DFT results

1. ordered Hf0.25Ti0.75N (Pm-3m, #221): r2SCAN formation energy -1.90 eV/atom
2. monoclinic lithium manganese dioxide: r2SCAN largest atomic moment 3.19 μB, magnetisation 0.00 T, lead of parallel spins over the best other order -86 meV per magnetic atom [measured: LiMnO2 (Pmmn): ordered moment 3.69 μB (for Mn, 11 K, neutron powder diffraction)]
3. Sr16CuNi15O48 (P-1): r²SCAN+U bulk modulus 103 GPa
4. SrCu4As2 (R-3m): RPBE (remark: −0.75 eV and −0.24 eV on other faces) adsorption energy of H by RPBE -0.10 eV
5. Y3FeGe3 (C2/m): r2SCAN magnetic moment 0.00 μB/atom
6. thortveitite-type scandium digermanate, P interstitial (P_i): r2SCAN (remark: with the framework broken) binding energy of one added P atom -3.74 eV
7. SnNiPt2 (I4/mmm, #139): r2SCAN formation energy -0.31 eV/atom
8. Hf4B3C2 (Cmcm, #63): r²SCAN+rVV10 formation energy -1.03 eV/atom
9. Tb2RuGe2 (C2/m), interstitial H: r2SCAN (remark: 4f moments left out) binding energy of one added H atom 0.90 eV, volume that one added H atom takes up 0.4 Å³, change of the cell's net moment with one H atom added 0.00 μB
10. Sc5Sb4Se (Immm, #71), (1 0 5) surface: r2SCAN work function 3.94 eV
11. Mn11Sb8 (Pmn21), (010) surface: r2SCAN surface energy 0.51 J/m2
12. CdC2N2H10Cl4 (P21/c, #14): HSE06 calculated least direct gap 4.90 eV
13. Zn2Cu4Y (I4/mmm, #139): r²SCAN+rVV10 magnetic moment 0.00 μB/atom
14. NiCaSi (P21/c, #14): r2SCAN bulk modulus 59 GPa
15. orthorhombic trinickel bis(arsenate): r2SCAN shear modulus 76 GPa, Young's modulus 196 GPa
16. Y2Te4O11 (C2/c, #15): r2SCAN bulk modulus 62 GPa
17. potassium monouranate (I4/mmm, #139): r2SCAN density 5.08 g/cm³, energy above competing phases -65 meV/atom, cohesive energy 5.50 eV/atom
18. Zr2PS (R3m): r2SCAN elongation of the equilibrium shape 1, flatness of the equilibrium shape 1.118, share of the equilibrium shape on its main form of face 81 %, mean surface energy of the equilibrium shape 0.89 J/m², formation energy of a 5 nm particle -1.463 eV per atom, sphericity of the equilibrium shape 0.85
19. moncheite (platinum ditelluride): r²SCAN+D4 exfoliation energy 23.23 meV/Å²
20. MgAlSiN3 (Cc): r2SCAN formation energy -1.40 eV/atom
21. HgMgTeSe (R3m, #160): the study of doping limits (r²SCAN+rVV10, against HSE06's band edges) n-type doping limit below the conduction-band bottom 0.077 eV, p-type doping limit above the valence-band top -0.46 eV
22. RuZnLaBaO6 (P1, #1): r2SCAN magnetic moment 0.00 μB/atom
23. Cr2Rh2C (R-3m): r2SCAN bulk modulus 234 GPa
24. Ru5TaSi4 (R-3m, #166): r2SCAN volume 13.1 Å³/atom